{"formula": "PbBrF", "sg": "P4/nmm", "xc": "optB88-vdW", "G (polycrystalline average) [GPa]": 17.6, "isotropic Young's modulus [GPa]": 46.7, "ν_iso": 0.326, "elastic tensor component C11 [GPa]": 76.5, "elastic tensor component C12 [GPa]": 40.7, "elastic tensor component C13 [GPa]": 37.1}
{"formula": "InVO4", "sg": "Cmcm", "xc": "revPBE", "G (polycrystalline average) [GPa]": 39.4, "isotropic Young's modulus [GPa]": 101, "ν_iso": 0.276, "elastic tensor component C11 [GPa]": 182, "elastic tensor component C12 [GPa]": 57.8, "elastic tensor component C13 [GPa]": 59.3}
{"formula": "Co3O4", "sg": "Fd-3m", "lab value": "shear modulus = 83.7 GPa (polycrystal, 295 K, resonant ultrasound spectroscopy), Young's modulus = 219 GPa (polycrystal, 295 K, resonant ultrasound spectroscopy), Poisson's ratio = 0.308 (polycrystal, 295 K, resonant ultrasound spectroscopy)", "xc": "HSEsol", "G (polycrystalline average) [GPa]": 99.3, "isotropic Young's modulus [GPa]": 263, "ν_iso": 0.326, "elastic tensor component C11 [GPa]": 348, "elastic tensor component C12 [GPa]": 204, "elastic tensor component C13 [GPa]": 204}
{"formula": "strontianite (SrCO₃)", "sg": "Pnma", "lab value": "shear modulus = 31 GPa (Brillouin scattering)", "xc": "revTPSS", "G (polycrystalline average) [GPa]": 31.1, "isotropic Young's modulus [GPa]": 79.4, "ν_iso": 0.276, "elastic tensor component C11 [GPa]": 68.0, "elastic tensor component C12 [GPa]": 30.6, "elastic tensor component C13 [GPa]": 40.3}
{"formula": "alpha-WB", "lab value": "WB (β, orthorhombic Bf CrB-type, Cmcm): Young's modulus = 608 GPa", "xc": "revPBE+D3", "G (polycrystalline average) [GPa]": 230, "isotropic Young's modulus [GPa]": 570, "ν_iso": 0.242, "elastic tensor component C11 [GPa]": 606, "elastic tensor component C12 [GPa]": 250, "elastic tensor component C13 [GPa]": 243}
{"formula": "2H-MoSe₂", "lab value": "C11 = 191 GPa (single crystal, micro-Brillouin light scattering), C12 = 49 GPa (single crystal, micro-Brillouin light scattering)", "xc": "r2SCAN+D3", "G (polycrystalline average) [GPa]": 36.0, "isotropic Young's modulus [GPa]": 87.6, "ν_iso": 0.217, "elastic tensor component C11 [GPa]": 186, "elastic tensor component C12 [GPa]": 45.7, "elastic tensor component C13 [GPa]": 11.4}
{"formula": "tetragonal HoVO₄", "sg": "I4₁/amd", "lab value": "C11 = 246.4 GPa", "xc": "RPBE", "G (polycrystalline average) [GPa]": 47.9, "isotropic Young's modulus [GPa]": 127, "ν_iso": 0.320, "elastic tensor component C11 [GPa]": 205, "elastic tensor component C12 [GPa]": 39.7, "elastic tensor component C13 [GPa]": 77.8}
{"formula": "rocksalt EuO", "lab value": "C11 = 190 GPa (ultrasonic velocity), C12 = 42.5 GPa (78 K)", "xc": "r2SCAN+D4", "G (polycrystalline average) [GPa]": 66.7, "isotropic Young's modulus [GPa]": 166, "ν_iso": 0.242, "elastic tensor component C11 [GPa]": 224, "elastic tensor component C12 [GPa]": 48.9, "elastic tensor component C13 [GPa]": 48.9}
{"formula": "zincblende CdTe", "sg": "F-43m", "lab value": "shear modulus = 14 GPa (polycrystal, 298 K), Young's modulus = 36.52 GPa (cubic), Poisson's ratio = 0.4, C11 = 53.3 GPa (single crystal, 293 K, ultrasonic), C12 = 36.5 GPa (cubic, single crystal, 300 K, ultrasonic or resonance frequency)", "xc": "HSE06+D3", "G (polycrystalline average) [GPa]": 14.2, "isotropic Young's modulus [GPa]": 38.7, "ν_iso": 0.360, "elastic tensor component C11 [GPa]": 56.9, "elastic tensor component C12 [GPa]": 40.6, "elastic tensor component C13 [GPa]": 40.6}
{"formula": "ReO3-type ScF₃", "xc": "BEEF-vdW", "G (polycrystalline average) [GPa]": 39.8, "isotropic Young's modulus [GPa]": 103, "ν_iso": 0.297, "elastic tensor component C11 [GPa]": 220, "elastic tensor component C12 [GPa]": 17.4, "elastic tensor component C13 [GPa]": 17.4}
{"formula": "wolframite-type MnWO₄", "xc": "r2SCAN+rVV10", "G (polycrystalline average) [GPa]": 59.9, "isotropic Young's modulus [GPa]": 158, "ν_iso": 0.319, "elastic tensor component C11 [GPa]": 210, "elastic tensor component C12 [GPa]": 102, "elastic tensor component C13 [GPa]": 114}
{"formula": "rock-salt CrN", "sg": "Fm-3m", "lab value": "Young's modulus = 400 GPa (B1-NaCl); CrN (Fm-3m): Poisson's ratio = 0.22 (film), C11 = 540 GPa (film, X-ray diffraction strain analysis of a polycrystalline coating)", "xc": "r2SCANh", "G (polycrystalline average) [GPa]": 209, "isotropic Young's modulus [GPa]": 500, "ν_iso": 0.198, "elastic tensor component C11 [GPa]": 634, "elastic tensor component C12 [GPa]": 97.3, "elastic tensor component C13 [GPa]": 97.3}
{"formula": "antifluorite Mg₂Si", "lab value": "shear modulus = 47.6 GPa (Voigt average from measured stiffnesses), Young's modulus = 110 GPa (resonant ultrasound), Poisson's ratio = 0.18, C11 = 121 GPa, C12 = 22 GPa", "xc": "AM05", "G (polycrystalline average) [GPa]": 46.6, "isotropic Young's modulus [GPa]": 109, "ν_iso": 0.170, "elastic tensor component C11 [GPa]": 118, "elastic tensor component C12 [GPa]": 23.7, "elastic tensor component C13 [GPa]": 23.7}
{"formula": "cyanospinel K₂Hg(CN)₄", "xc": "r2SCAN+D3", "G (polycrystalline average) [GPa]": 2.24, "isotropic Young's modulus [GPa]": 6.46, "ν_iso": 0.441, "elastic tensor component C11 [GPa]": 22.8, "elastic tensor component C12 [GPa]": 15.9, "elastic tensor component C13 [GPa]": 15.9}
{"formula": "fcc Ca", "sg": "Fm-3m", "lab value": "shear modulus = 7.4 GPa (fcc), Young's modulus = 19.6 GPa (α (Cu type, fcc), 348 K), Poisson's ratio = 0.31 (polycrystal, 295 K), C11 = 22.8 GPa (single crystal), C12 = 16 GPa (single crystal)", "xc": "revPBE", "G (polycrystalline average) [GPa]": 8.29, "isotropic Young's modulus [GPa]": 21.2, "ν_iso": 0.281, "elastic tensor component C11 [GPa]": 21.3, "elastic tensor component C12 [GPa]": 13.6, "elastic tensor component C13 [GPa]": 13.6}
{"formula": "orthorhombic NaOsO₃", "sg": "Pnma", "xc": "revTPSS", "G (polycrystalline average) [GPa]": 91.5, "isotropic Young's modulus [GPa]": 229, "ν_iso": 0.252, "elastic tensor component C11 [GPa]": 275, "elastic tensor component C12 [GPa]": 65.2, "elastic tensor component C13 [GPa]": 139}
{"formula": "monazite NdPO₄", "lab value": "shear modulus = 63 GPa (polycrystal), Young's modulus = 164 GPa (polycrystal)", "xc": "r2SCANh", "G (polycrystalline average) [GPa]": 63.6, "isotropic Young's modulus [GPa]": 164, "ν_iso": 0.288, "elastic tensor component C11 [GPa]": 276, "elastic tensor component C12 [GPa]": 73.8, "elastic tensor component C13 [GPa]": 77.4}
{"formula": "jadarite NaLiHSiB₃O₈", "xc": "BLYP", "G (polycrystalline average) [GPa]": 34.8, "isotropic Young's modulus [GPa]": 85.1, "ν_iso": 0.223, "elastic tensor component C11 [GPa]": 118, "elastic tensor component C12 [GPa]": 21.9, "elastic tensor component C13 [GPa]": 10.5}
{"formula": "geikielite (MgTiO₃)", "sg": "R-3", "xc": "r2SCAN+D4", "G (polycrystalline average) [GPa]": 96.7, "isotropic Young's modulus [GPa]": 246, "ν_iso": 0.273, "elastic tensor component C11 [GPa]": 349, "elastic tensor component C12 [GPa]": 148, "elastic tensor component C13 [GPa]": 93.0}
{"formula": "Cr₂GeC MAX phase", "lab value": "shear modulus = 80 GPa (ultrasound), Young's modulus = 208 GPa (211 MAX phase), Poisson's ratio = 0.29 (211 MAX phase)", "xc": "MS2", "G (polycrystalline average) [GPa]": 95.5, "isotropic Young's modulus [GPa]": 241, "ν_iso": 0.261, "elastic tensor component C11 [GPa]": 276, "elastic tensor component C12 [GPa]": 115, "elastic tensor component C13 [GPa]": 108}
{"formula": "cubic CoSb₃", "sg": "Im-3", "lab value": "shear modulus = 60 GPa (skutterudite, 298 K, 99% dense), Young's modulus = 148 GPa (ultrasound and nanoindentation), Poisson's ratio = 0.2 (skutterudite, 298 K, 99% dense)", "xc": "OFR2", "G (polycrystalline average) [GPa]": 65.5, "isotropic Young's modulus [GPa]": 160, "ν_iso": 0.223, "elastic tensor component C11 [GPa]": 206, "elastic tensor component C12 [GPa]": 41.4, "elastic tensor component C13 [GPa]": 41.4}
{"formula": "h-LuMnO₃", "sg": "P6₃cm", "xc": "SCAN", "G (polycrystalline average) [GPa]": 83.3, "isotropic Young's modulus [GPa]": 218, "ν_iso": 0.306, "elastic tensor component C11 [GPa]": 253, "elastic tensor component C12 [GPa]": 131, "elastic tensor component C13 [GPa]": 144}
{"formula": "monoclinic Mg₇Si₄O₁₄(OH)₂", "sg": "C2", "xc": "r2SCAN+D3", "G (polycrystalline average) [GPa]": 99.6, "isotropic Young's modulus [GPa]": 245, "ν_iso": 0.231}
{"formula": "rhombohedral Ca₂N", "sg": "R-3m", "xc": "r2SCAN", "G (polycrystalline average) [GPa]": 16.0, "isotropic Young's modulus [GPa]": 41.9, "ν_iso": 0.309, "elastic tensor component C12 [GPa]": 29.2, "elastic tensor component C13 [GPa]": 5.4, "elastic tensor component C33 [GPa]": 58.1}